SCAN run on rock-salt TiN (space group Fm-3m) finished: cell volume per atom = 9 Å^3/atom [observed: volume = 9.49 Å³/atom (diffraction)]
PBEsol run on Al2V3N (space group P4132), (001)-plane biaxial strain: +3% finished: cell volume per atom = 12 Å^3/atom
r2SCAN run on GaIn3N4 (space group Pm), (001)-plane biaxial strain: -1% finished: cell volume per atom = 14 Å^3/atom
PBE run on LiPS3 (space group C2/m) finished: cell volume per atom = 22 Å^3/atom [observed: volume = 20.67 Å³/atom (diffraction)]
rev-vdW-DF2 run on W2Ti2Se7Te (space group P3m1) finished: cell volume per atom = 22 Å^3/atom
PET-OMAD-S+D3(BJ) (machine-learned potential) run on MoWS2Se2 (space group P-6m2) finished: cell volume per atom = 18 Å^3/atom
PBEsol run on calcite-type VBO3 (space group R-3c), +2.4% biaxial strain in the (0001) plane finished: cell volume per atom = 9 Å^3/atom [observed: unstrained VBO3 (R-3c): volume = 8.64 Å³/atom (diffraction)]
MS2 run on Pb2Ru2Th (space group I4/mmm) finished: cell volume per atom = 22 Å^3/atom
PBEsol run on Ba2ZrTiO6 (space group Fm-3m) finished: cell volume per atom = 14 Å^3/atom
PBEsol run on SnNaSb (space group P4/nmm) finished: cell volume per atom = 32 Å^3/atom
PBE run on NbSiC2 (space group P3m1), (11-20)-plane biaxial strain: +2.4% finished: cell volume per atom = 13 Å^3/atom
LDA run on 4H-Si finished: cell volume per atom = 20 Å^3/atom [observed: Si (Fd-3m): volume = 20.02 Å³/atom (diffraction)]
GFN1-xTB (tight binding) run on AlIn3N4 (space group Cm), (001)-plane biaxial strain: -0.75% finished: cell volume per atom = 16 Å^3/atom
PBE run on Li9Ge4 (space group P63/mmc), +2.4% [0001] uniaxial strain finished: cell volume per atom = 16 Å^3/atom [observed: unstrained Li9Ge4 (Cmcm): volume = 16.61 Å³/atom (diffraction)]
PBE run on GaInSc2N4 (space group Pmm2) finished: cell volume per atom = 12 Å^3/atom
SevenNet-l3i5+D3(BJ) (machine-learned potential) run on AlInPSb (space group Pmm2), (010)-plane biaxial strain: -1.5% finished: cell volume per atom = 27 Å^3/atom
r2SCAN run on KBiO2 (space group R-3m) finished: cell volume per atom = 17 Å^3/atom [observed: KBiO2 (C2/c): volume = 18.92 Å³/atom (diffraction)]
PBEsol run on MoWSi4 (space group C2/m), (001)-plane biaxial strain: +2% finished: cell volume per atom = 14 Å^3/atom
PBE run on AlGaIn2As4 (space group Pmm2), (100)-plane biaxial strain: +0.5% finished: cell volume per atom = 27 Å^3/atom
PBEsol run on NiAs-type CrTe, (11-20)-plane biaxial strain: -2.4% finished: cell volume per atom = 20 Å^3/atom [observed: unstrained CrTe (P63/mmc): volume = 21.31 Å³/atom (diffraction)]
PBEsol run on NbHf2VO8 (space group I-4) finished: cell volume per atom = 11 Å^3/atom
PBE run on Bi4AsO4Br (space group C2/m), (001)-plane biaxial strain: -3% finished: cell volume per atom = 19 Å^3/atom
PBEsol run on Zr3HfC3N (space group R3m), (0001)-plane biaxial strain: +1.6% finished: cell volume per atom = 13 Å^3/atom
PBE run on rhombohedral CsGeCl3 (space group R3m) finished: cell volume per atom = 34 Å^3/atom
PBE+D3(BJ) run on TiCl4 (space group P2/c) finished: cell volume per atom = 25 Å^3/atom [observed: TiCl4 (P21/c): volume = 29.62 Å³/atom (150 K, diffraction)]
PET-MAD-S 1.6 (machine-learned potential) run on TiZr3Hf2N6 (space group Cm) finished: cell volume per atom = 12 Å^3/atom
PBE run on Mn2Ni3Pd3N2 (space group P4mm), -1.6% [001] uniaxial strain finished: cell volume per atom = 13 Å^3/atom
AM05 run on ZnGaInO4 (space group R3m) finished: cell volume per atom = 12 Å^3/atom
PBEsol run on NbTiN2 (space group C2/m), -0.75% [010] uniaxial strain finished: cell volume per atom = 10 Å^3/atom
MACE-MPA-0 (machine-learned potential) run on TaI4 (space group P4/mcc) finished: cell volume per atom = 45 Å^3/atom
MACE-MPA-0 (machine-learned potential) run on RbFe2S3 (space group Cmcm), +1.6% uniaxial strain along [100] finished: cell volume per atom = 22 Å^3/atom [observed: unstrained RbFe2S3 (Cmcm): volume = 23.52 Å³/atom (diffraction)]
SevenNet-l3i5+D3(BJ) (machine-learned potential) run on W2SSe2Te (space group P3m1), ordered P3m1 structure with 13% unlike-atom pairs finished: cell volume per atom = 20 Å^3/atom